DFT results

compound; space group; system; theory; volume per atom [Å^3/atom]; expt.
C16H12N8Se2; P-1; at 1.5 GPa; rVV10; 9.7; -
PtAg; Pmmn, #59; -; GGA-PBEsol; 15.7; -
Nb2MnIr2NiAl2; P-4m2; -; PET-OMat-S (machine-learned potential); 14.5; -
Ge7Si; Cm; +2.25% uniaxial strain along [100]; GGA-PBEsol; 22.9; -
Hf4Mn2Fe3Co3; C2/m; -; MACE-MPA-0 (machine-learned potential); 14.1; -
CaPtSb2; P4/nmm, #129; -; SevenNet-0 (machine-learned potential); 24.9; -
ZrPtAl; P-62m; -; HSE; 17.7; -
NaP3O4Br2; Amm2, #38; -; MACE-MPA-0 (machine-learned potential); 15.1; -
CrVO4-type InVO4; -; under biaxial strain of +1% in the (001) plane; PET-MAD-S 1.6 (machine-learned potential); 13.8; unstrained InVO4 (Cmcm): volume 13.53 Å³/atom (diffraction)
InB2N2As; Fmm2, #42; -; r²SCAN+rVV10; 13.4; -
Ta4Pd; I4/m; at 2.5 GPa; BEEF-vdW; 17.6; -
BaLa2O4; Cmcm, #63; uniaxially strained by -0.75% along [100]; r²SCAN; 18.3; -
Cs2LuScTe4; R-3m, #166; -; r²SCAN; 37.3; -
HgTa2O6; P42/mnm, #136; under biaxial strain of +1.5% in the (001) plane; GGA-PBEsol; 12.9; -
InGaO3 II; -; -; r²SCAN; 11.6; volume 11.42 Å³/atom (diffraction)
Au4Ga3Bi3; P3m1, #156; under biaxial strain of +0.5% in the (0001) plane; MACE-MPA-0 (machine-learned potential); 24.2; -
ordered CrSCl0.5I0.5; Pmm2, #25; -; vdW-DF-C09; 22.0; -
ordered CuCNSe0.5S0.5; P3m1, #156; -; SevenNet-l3i5 (machine-learned potential); 18.8; -
ordered NbW0.5Mo0.5; Fm-3m, #225; -; BLYP; 17.6; -
C6N4; P21/c, #14; under biaxial strain of -0.8% in the (010) plane; rev-vdW-DF2; 14.9; -
Bi3SbSeTe5; Pm, #6; -; HSE06+D3; 33.0; -
CdMg3Se2Te2; R3m; -; r²SCAN; 30.4; -
La2TbAg; P4/mmm, #123; -; GGA-PBEsol; 29.0; -
Ag3Ge; Pmmn, #59; -; GGA-PBEsol; 16.8; -
LaH2Cl; R-3m, #166; -; r²SCAN+rVV10; 17.2; -
Ni2Fe2Co3; R3m, #160; -; SevenNet-0 (machine-learned potential); 11.0; -
Cr6FeCoB4; Amm2, #38; under biaxial strain of -1.6% in the (001) plane; GGA-PBEsol; 8.7; -
TaTi2W3Al2; C2, #5; -; PET-OMat-S (machine-learned potential); 16.2; -
Au7Cu2In2; C2/m, #12; -; MACE-MPA-0 (machine-learned potential); 18.9; -
BAl6P2As5; Imm2, #44; under biaxial strain of +1% in the (001) plane; PET-MAD-S 1.6+D3(BJ) (machine-learned potential); 20.8; -
Ru2Cu7Al3; I-4m2, #119; under biaxial strain of +3% in the (001) plane; GGA-PBEsol; 12.4; -
RuNi3Al4; P4/mmm, #123; -; GGA-PBEsol; 12.1; -